formula & space group & case & theory & calculated smallest direct gap [eV] & measured \\
\hline
low cristobalite (SiO$_{2}$) & - & (001) face, 12.4 Å slab & r2SCAN & 4.339 & bulk SiO2 (P42/mnm): optical gap 8.75 eV (single crystal, 290 K, optical absorption threshold) \\
trigonal indium aluminum arsenide (InAlAs$_{2}$) & P3m1, #156 & - & r2SCAN & 1.076 & - \\
monoclinic tungsten molybdenum selenide (WMoSe$_{4}$) & Cm, #8 & nanosheet, N = 2 layers & LDA & 1.395 & bulk WMoSe4 (alloy, P63/mmc): smallest direct gap 1.56 eV (optical absorption at room temperature) \\
hexagonal La$_{2}$O$_{3}$(11$\bar{2}$0) slab & P$\bar{3}$m1, #164 & 9.8 Å slab & PBE & 2.673 & La2O3 (C-form, Ia-3): optical gap 5.6 eV (film, onset of strong absorption, UV absorption edge) \\
monoclinic Mo$_{4}$Se$_{5}$S$_{3}$ & Cm, #8 & - & LDA & 1.431 & - \\
Cd3 S1 Se1 Te1 & Cm, No. 8 & (010) facet, 8.7 Å film & PBEsol & 1.482 & - \\
tetragonal hafnium oxide (HfO$_{2}$) & P4$_{2}$/nmc, #137 & - & HSE06@PBE & 6.435 & HfO2 (monoclinic, P21/c): smallest direct gap 5.61 eV (powder, 300 K, diffuse reflectance) \\
2H-AlP(11$\bar{2}$0) slab & - & 7.8 Å slab & PBE0@PBE & 3.322 & bulk AlP (F-43m): smallest direct gap 3.6 eV (298 K, at zone centre) \\
4H-SnS$_{2}$ & P6$_{3}$mc, #186 & nanosheet, N = 2 layers & PBEsol+D3(BJ) & 1.654 & bulk SnS2 (CdI2 type, P-3m1): smallest direct gap 2.88 eV (single crystal, forbidden direct transitions, optical absorption) \\
rhombohedral magnesium zinc oxide (MgZnO$_{2}$) & R$\bar{3}$m, #166 & (11$\bar{2}$0) face, 9.0 Å slab & HSE06@PBE & 2.871 & MgZnO2 (alloy, P63mc): band gap 4.5 eV (film) \\
strontium palladium oxide (Sr$_{2}$PdO$_{3}$) & - & (001) slab, thickness t ≈ 13 Å & GLLB-SC & 1.407 & - \\
rhombohedral AlBNAs(11$\bar{2}$0) slab & R3m, #160 & 9.8 Å slab & HSE06@PBE & 1.643 & - \\